Simulation summary

In4AlSb5 (No. 119), (100) surface, film thickness 9.1 Å | HISS | calculated Eg (direct) 1.536 eV
Ba3SiCl2 (No. 71), (100) surface, film thickness 4.7 Å | HSE | calculated Eg (direct) 0.528 eV
Rb2K2CdP2 (R-3m), (11-20) surface, 14.5 Å film | SG4 | calculated Eg (direct) 0.459 eV
MoMnAs (No. 216) | HSE (remark: doubtful: the gap is so narrow that the bands may be crossed or inverted) | calculated Eg (direct) 0.734 eV
Li2PbO3 (C2/c), (010) surface, 4.6 Å film | HSE | calculated Eg (direct) 2.820 eV
K2MgGeS4 (C2), (100) surface, 10.6 Å film | r²SCAN+D3(BJ) | calculated Eg (direct) 2.874 eV
Al5P3AsSb (No. 160) | GGA-PBEsol (remark: doubtful: the gap is so narrow that the bands may be crossed or inverted) | calculated Eg (direct) 0.695 eV
α-thorium tetrachloride, (100) surface, film thickness 9.7 Å | HSE | calculated Eg (direct) 5.667 eV
Pb2AuI7 (No. 2), (100) surface, film thickness 12.9 Å | HSE | calculated Eg (direct) 1.755 eV
NaO2Cl (No. 15), (110) surface, film thickness 12.9 Å | HSE | calculated Eg (direct) 4.378 eV
TiSnS4 (P21/c), (010) surface, 9.2 Å film | HISS | calculated Eg (direct) 1.638 eV
Pb4SnS3Se2 (No. 44) | EV93 | calculated Eg (direct) 0.564 eV
Zn2SnO4 (Cmmm) | GW (G₀W₀@r²SCAN) | calculated Eg (direct) 2.502 eV
ZnSeF (No. 5), (100) surface, film thickness 13.6 Å | HSE | calculated Eg (direct) 2.337 eV
RbBi2Br7 (No. 2), (010) surface, film thickness 9.1 Å | GGA-PBEsol | calculated Eg (direct) 2.902 eV
CdSnO3 (P21/m), (010) surface, 11.4 Å film | SG4 | calculated Eg (direct) 0.885 eV; vs experimental value: bulk CdSnO3 (Pnma): band gap = 3.0 eV (powder)
MgHg2Zn2Te5 (No. 119), (100) surface, film thickness 4.5 Å | HSE | calculated Eg (direct) 2.240 eV
YAgS2, (001) film, film thickness ~12 Å, plane indexed on the ordered lattice, O replacing the outermost S atoms | HISS | calculated Eg (direct) 2.137 eV
silver selenate (Ag2SeO4) (No. 70), (001) surface, film thickness 6.3 Å | GGA-PBEsol | calculated Eg (direct) 0.995 eV
BeCd4Te5 (Imm2), (100) surface, 4.4 Å film | HSE | calculated Eg (direct) 2.945 eV
SrZnBiH (P3m1), (11-20) surface, 6.7 Å film | HSE | calculated Eg (direct) 1.830 eV
MgBeSe2 (No. 8), (010) surface, film thickness 3.8 Å | r²SCAN | calculated Eg (direct) 3.957 eV
MgCd2SSe2 (No. 156), (11-20) surface, film thickness 3.9 Å | HSE | calculated Eg (direct) 2.933 eV
LiCaAs, (001) film, t ≈ 8 Å, outermost Ca atoms replaced with Sr | GGA-PBEsol | calculated Eg (direct) 0.446 eV
germanium disulfide (GeS2) (No. 43), (010) surface, film thickness 9.4 Å | HSE | calculated Eg (direct) 2.713 eV
RbNbAsO5Cl (P4/nmm) | HSE03 | calculated Eg (direct) 4.711 eV
Li2TeI6 (No. 148), sheet, 2-layer | r²SCAN+rVV10+SOC | calculated Eg (direct) 1.850 eV
NaAlSe2 (No. 15), (010) surface, film thickness 4.4 Å | HSEsol | calculated Eg (direct) 4.072 eV
cesium peroxide (CsO) (No. 64) | HSE | calculated Eg (direct) 3.117 eV
Ga4AlAsSb4 (No. 8), (010) surface, film thickness 6.4 Å | DFT-LDA | calculated Eg (direct) 0.516 eV
InGaWO6 (No. 113), (100) surface, film thickness 4.7 Å | HSE | calculated Eg (direct) 3.809 eV
Zn3Se2Te (No. 119), (100) surface, film thickness 8.2 Å | N12 | calculated Eg (direct) 1.670 eV